DFT results

Formula & Space group & Case & Theory & Remark & Result & observed \\
\hline
sodium & Im-3m, No. 229 & -1.5% biaxial strain in the (111) plane & HSE & - & calculated energy gap 0.00 eV & unstrained Na (bcc, Im-3m): band gap = 0 eV (a metal, no gap) \\
wolframite-type scandium niobate & P2/c, No. 13 & +1% biaxial strain in the (001) plane & GGA-PBEsol & - & lowest zone-center optical phonon frequency (negative if imaginary) 134.2 cm-1; average ε∞ 5.454; directionally averaged long-wavelength refractive index 2.335 & - \\
CsZnInF6 & P312, No. 149 & - & GGA-PBEsol & - & low-frequency dielectric constant 5.8 & - \\
TlGaF4 & P4/mmm, No. 123 & - & HSE & - & enthalpy of formation -2.50 eV per atom & - \\
scheelite-type BaWO4 & I41/a & -3% biaxial strain in the (001) plane & optB88-vdW & - & elastic strain energy 11.90 meV atom⁻¹; mean in-plane stress σ∥ (positive = tensile) -3.916 GPa & - \\
CoNi3Pd2 & P3m1, No. 156 & - & r²SCAN & - & lowest zone-center optical phonon frequency (negative if imaginary) 53.21 cm-1 & - \\
AgCu2SbSe4 & I-42m, No. 121 & - & r²SCAN & - & electronic density of states near the Fermi level (within about 0.2 eV) 0.098 states/eV per atom & - \\
aluminum niobate & F-43m, No. 216 & - & GGA-PBEsol & - & lowest zone-center optical phonon frequency (negative if imaginary) 49.62 cm-1; average ε∞ 2.314; directionally averaged long-wavelength refractive index 1.521; birefringence Δn (ne − no) 0.000 & - \\
K3Ag3Sb2 & R-3m, No. 166 & - & PET-MAD-S 1.6 (machine-learned potential) & - & enthalpy of formation -0.42 eV per atom & - \\
BaCuGaSi2 & I-4m2, No. 119 & - & MS-B86bl & - & electronic density of states near the Fermi level (within about 0.2 eV) 0.205 states/eV per atom & - \\
Ni4CuAgAl6 & C2/m, No. 12 & - & LDA & doubtful: it includes the strain energy of another functional's geometry & enthalpy of formation -0.50 eV per atom & - \\
Sc2RuFe & P4/mmm, No. 123 & - & PBEsol+SOC & - & calculated energy gap 0.00 eV & - \\
delafossite silver aluminate & R-3m, No. 166 & +1% biaxial strain in the (0001) plane & LAK & - & elastic strain energy 2.363 meV atom⁻¹; mean in-plane stress σ∥ (positive = tensile) 3.610 GPa & - \\
TaVSiC3 & P3m1 & - & HSE & - & C33 412.9 GPa; C44 55.45 GPa; VRH Poisson's ratio 0.316; speed of sound (longitudinal, polycrystalline) 7.083 km s⁻¹; polycrystalline shear wave velocity 3.678 km s⁻¹; Debye temperature ΘD from the average sound velocity 538.4 K & - \\
scheelite-type YVO4 & I41/a & - & HSE & - & calculated energy gap 4.40 eV & YVO4 (I41/amd): band gap = 3.7 eV (host lattice of activated phosphor) \\
Ba2Pb2As2O & I4/mmm & on the lattice of Ba2Ca2As2O & HSE & - & lowest zone-center optical phonon frequency (negative if imaginary) -69.83 cm-1 & - \\
Hf2RuNi & P4/mmm, No. 123 & - & GGA-PBEsol & - & Debye temperature ΘD from the average sound velocity 303.2 K & - \\
ScNiAl2 & Cmcm, No. 63 & - & HISS & - & electronic density of states near the Fermi level (within about 0.2 eV) 0.309 states/eV per atom & - \\
KAgF6 & R-3m, No. 166 & - & r2SCAN+D4 & doubtful & electron band mass 2.69 m_0 & - \\
In2AlGaSe6 & P1, No. 1 & at 8 GPa & GGA-PBEsol & - & calculated energy gap 0.92 eV & - \\
MoIr & P4/mmm & - & GGA-PBEsol & - & mean atomic volume 14.5 Å^3/atom & MoIr (Pmma): volume = 14.64 Å³/atom (diffraction) \\
TiAu2 & I4/mmm & +1.2% biaxial strain in the (100) plane & r²SCAN & - & electronic density of states near the Fermi level (within about 0.2 eV) 0.448 states/eV per atom; mean magnitude of the group velocity on the Fermi surface 3.439 10⁵ m/s; spin polarization ratio near the Fermi energy 41.84 %; largest on-site spin moment 0.503 Bohr magnetons; elastic strain energy 1.550 meV atom⁻¹; mean in-plane stress σ∥ (positive = tensile) 1.166 GPa & - \\
V2NbSi2 & P4/mbm & - & HSE12 & - & calculated energy gap 0.00 eV & - \\
TaZrC & P3m1, No. 156 & on the lattice of HfZrC & r²SCAN & - & lowest zone-center optical phonon frequency (negative if imaginary) 115.1 cm-1 & - \\